When hexagonal zirconium manganese germanide (ZrMnGe) in #189 is calculated with mBEEF, the DOS within ~0.2 eV of EF is 0.400 states/eV per atom, the spin polarisation near the Fermi level is 22.64 % and the highest spin moment of any atom is 3.358 μ_B.
We ran DD-RSH-CAM on trigonal Gd2CN2O2 in #164 and found that its net magnetic moment μ is 2.0 Bohr magnetons per atom.
When cubic intermetallic TiV4Mo in #216 is calculated with WC, the DOS within ~0.2 eV of EF is 1.604 states/eV per atom.
We ran GGA-PBEsol on tetragonal rubidium silver holmium fluoride (Rb2AgHoF6) in #123 and found that its atomic volume is 19 Å3/atom.
When ZnPb2SnTe4 in P2/m is calculated with vdW-DF-cx, the DOS within ~0.2 eV of EF is 0.171 states/eV per atom.
We ran PET-OMat-S+D3(BJ) (machine-learned potential) on orthorhombic Sn3GeO8 in #47 and found that its atomic volume is 12 Å3/atom.
We ran HSE on orthorhombic Cu2BaSiSe4 in #23 (uniaxial strain ∥ [100]: +1.6%) and found that its theoretical smallest direct gap is 1.711 eV, its strain energy is 1.376 meV atom⁻¹ and its σ (uniaxial, tension positive) is 1.107 GPa. Experimentally, unstrained Cu2BaSiSe4 (P3221) has a band gap of 2.62 eV (powder).
When Cs2LiVI6 in P-3m1 (+1% uniaxial strain along [0001]) is calculated with r²SCAN, the a-axis length is 8.182 angstrom, the lattice parameter c is 6.995 angstrom, the calculated density is 4.443 g/cc, the mean NN distance is 3.072 angstrom, the shortest bond length from Cs to its first coordination sphere is 4.092 angstrom and the longest Cs bond length in the first coordination shell is 4.444 angstrom.